Calculated properties

Cu2MgHfO4 (P-3m1) was studied in DFT-PBEsol, where its atomic volume equals 13 Å^3/atom.
TiVI₆ (P3̄1m) (+1% strain applied along the [0001] axis) was studied in PBE+D3(BJ), where its atomic volume equals 34 Å^3/atom.
Within DFT-PBE, NiGeSe₂ (P4mm) is found to have a theoretical bandgap of 0.0 eV.
CdSnO₃ (C2/m) (biaxially strained by +2% in the (010) plane) was studied in DFT (LDA), where its atomic volume equals 14 Å^3/atom.
alpha-MgCl2 (R-3m) was studied in r²SCAN+D3(BJ)-ATM, where its atomic volume equals 22 Å^3/atom. In experiments on it, the volume is 21.88 Å³/atom (diffraction).
wurtzite BAs (P63mc) was studied in DFT-PBE, where its atomic volume equals 14 Å^3/atom. As measured, BAs (F-43m) has a volume of 13.63 Å³/atom (diffraction).
Bi₂Se₃ (Pnma) (biaxially strained by -0.8% in the (010) plane) was studied in MACE-MPA-0+D3(BJ) (machine-learned potential), where its atomic volume equals 28 Å^3/atom. Experiment gives unstrained Bi2Se3 (Pnma) a volume of 28.11 Å³/atom (diffraction).
In₂Ga₄PAs₅ (Pm) was studied in LAK, where its theoretical E_g (direct) equals 0.793 eV.
Fe₂CoNiB₄ (Pm) was studied in DFT-PBEsol, where its density of electronic states g(E) within roughly 0.2 eV on either side of the Fermi level equals 0.525 states/eV per atom, its spin polarization around the Fermi energy equals -59.74 % and its maximum atom-resolved spin moment equals 0.709 Bohr magnetons.
Within DFT-PBEsol, Nb₂AsP (Cm) is found to have a formation energy per atom of -0.9 eV atom⁻¹.
NaNbO₃ (R3m) was studied in GW (G0W0 from PBE), where its theoretical E_g (direct) equals 4.888 eV. In experiments on NaNbO3 (Pbcm), the smallest direct gap is 4.45 eV (295 K, spectroscopic ellipsometry).
A sheet of Sn2CO2 (+1.5% biaxial strain in its plane) was studied in DFT (r2SCAN), where its theoretical bandgap equals 1.3 eV.
NaNbN₂ (R3̄m) (+1% strain applied along the [11̄00] axis) was studied in optB88-vdW, where its strain energy per atom equals 1.363 meV atom⁻¹ and its uniaxial normal stress (compression negative) equals 3.590 GPa.
Within GW (G0W0 from PBE), Y₂InAlN₄ (P2/m) is found to have a theoretical bandgap of 2.2 eV.
Within AM05, BaSrHf₂O₆ (P4/mmm) (+1.6% strain applied along the [100] axis) is found to have a strain energy per atom of 3.523 meV atom⁻¹ and a uniaxial normal stress (compression negative) of 4.859 GPa.
Within DFT-PBEsol, HgCdSSe (Pmm2) is found to have a D_calc of 6.591 g/cm3, an average nearest-neighbor distance of 2.563 Å, a length of lattice vector a of 4.228 Å, a b lattice parameter of 4.233 Å, a unit-cell edge length c of 5.969 Å and a mean Cd-site bond distance (CN = 4) of 2.579 Å.
Within AM05, TiSiC₂ (P3m1) is found to have a CBM effective mass of 0.46 m₀.
Within PET-OMat-S (machine-learned potential), KLaTi2O6 (I-42m) (+0.8% biaxial strain in the (001) plane) is found to have an atomic volume of 12 Å^3/atom.
Within DFT-PBEsol, Sr2AlNbO6 (P4/mmm) is found to have a c33 of 289.8 GPa, a c44 of 109.5 GPa, a Poisson's ratio (Voigt–Reuss–Hill average) of 0.235, a v_L (polycrystal) of 7.773 km/s, an aggregate shear-wave velocity V_S of 4.577 km/s and a Debye temperature derived from elastic moduli of 660.7 K.
Mo₃ReS₅Se₃ (P3m1) (biaxially strained by +1.6% in the (0001) plane) was studied in DFT-PBE (remark: doubtful), where its density of electronic states g(E) within roughly 0.4 eV on either side of the Fermi level equals 0.240 states/eV per atom and its spin polarization around the Fermi energy equals 15.89 %.
WTi₃Si₂Ge₂ (Pm) was studied in DFT (LDA), where its density of electronic states g(E) within roughly 0.2 eV on either side of the Fermi level equals 0.573 states/eV per atom.
Within DFT-PBEsol, SrMg₂N₂ (P4mm) (-0.5% strain applied along the [100] axis) is found to have a theoretical bandgap of 1.2 eV.
Within MACE-MPA-0 (machine-learned potential), Pb₂TiSiO₆ (Fm3̄m) is found to have a compression modulus of 187 GPa.
Within DFT-PBEsol, CSi₇ (Amm2) (+0.5% strain applied along the [010] axis) is found to have a length of lattice vector a of 3.631 Å, a b lattice parameter of 7.402 Å, a unit-cell edge length c of 10.35 Å, a D_calc of 2.490 g/cm3, an average nearest-neighbor distance of 2.143 Å and a shortest bond length from C to its first coordination sphere of 1.991 Å.